Within r²SCAN+rVV10, the (211) surface of KInTe2 (I4/mcm) is found to have a surface formation energy of 0.37 J/m². Cu3AsS4 (Pmn2_1) was studied in HSE, where its net magnetic moment μ equals 0.00 μB/atom. Within r²SCAN+rVV10, HgCd4S5 (R3m) is found to have a theoretical VBM–CBM gap of 0.92 eV. Within OFR2, CsCl-type TiCo is found to have a formation energy from the elements of -0.45 eV atom⁻¹. In the lab, TiCo (Pm-3m) shows a formation enthalpy of -82.6 kJ/mol (298 K, direct synthesis calorimetry).